K2ZnSi4O10 (P212121): theory against experiment

Volume: calculated: r²SCAN 14.68 Å³/atom | lab: 14.70 Å³/atom (diffraction)